SrRh2O4 in Pnma
functional: r2SCAN
bulk modulus: 191 GPa

CsRb3(SeH)2I2 in R3m
functional: r²SCAN+rVV10
bulk modulus: 12 GPa

Ge4Se3S in P-1
functional: r²SCAN+rVV10
bulk modulus: 29 GPa

LiMgPtSn in F-43m
functional: r2SCAN
bulk modulus: 98 GPa

Nb2SiTe4 in P-1
functional: r²SCAN+rVV10
bulk modulus: 41 GPa

Cu3NiPd2O6 in Pmmm
functional: r2SCAN
bulk modulus: 176 GPa

TbB12 (terbium dodecaboride) in Fm-3m
functional: r2SCAN
bulk modulus: 225 GPa

Zr(SeO3)2 (zirconium selenite) in P21/c
functional: r²SCAN+rVV10
bulk modulus: 49 GPa

NbN (niobium nitride) in P-62m
functional: r2SCAN
bulk modulus: 300 GPa
experiment: NbN (hexagonal epsilon-NbN, P63/mmc): bulk modulus = 373.3 GPa (ceramic, 300 K, ultrasonic interferometry)

Pt5SbSe3 in Pc
functional: r2SCAN
bulk modulus: 141 GPa

TlBaAlTa2Si2O12 in P212121
functional: r2SCAN
bulk modulus: 87 GPa

Bi2CdSe4 in R-3m
functional: r²SCAN+D4
bulk modulus: 35 GPa

Al2CrMoO6 in P-3m1
functional: r²SCAN+U
bulk modulus: 223 GPa

BaNiF6 (barium hexafluoronickelate(IV)) in R-3m
functional: r2SCAN
bulk modulus: 59 GPa

Na2Pt3Pb5 in Cmc21
functional: r2SCAN
bulk modulus: 63 GPa

VO2F in Cc
functional: r2SCAN
bulk modulus: 32 GPa

LiScGe in P-62m
functional: r2SCAN
bulk modulus: 70 GPa

Ca3LaO4 in Pm-3m
functional: r2SCAN
bulk modulus: 120 GPa

CuFe2Se3 in Pnma
functional: r2SCAN
bulk modulus: 58 GPa

Ta2Ru4ZnSi in P4/mmm
functional: r²SCAN+rVV10
bulk modulus: 276 GPa

CaPt3O7 in R-3
functional: r2SCAN
bulk modulus: 89 GPa

SnPTe3 in R-3
functional: r2SCAN
bulk modulus: 14 GPa

ZnGa4P4S in R3m
functional: r²SCAN+rVV10
bulk modulus: 88 GPa

In2Se3 (indium(III) selenide) in R3m
functional: r2SCAN
bulk modulus: 25 GPa
experiment: bulk modulus = 40 GPa (3-layer polytype, powder, synchrotron XRD in diamond anvil cell)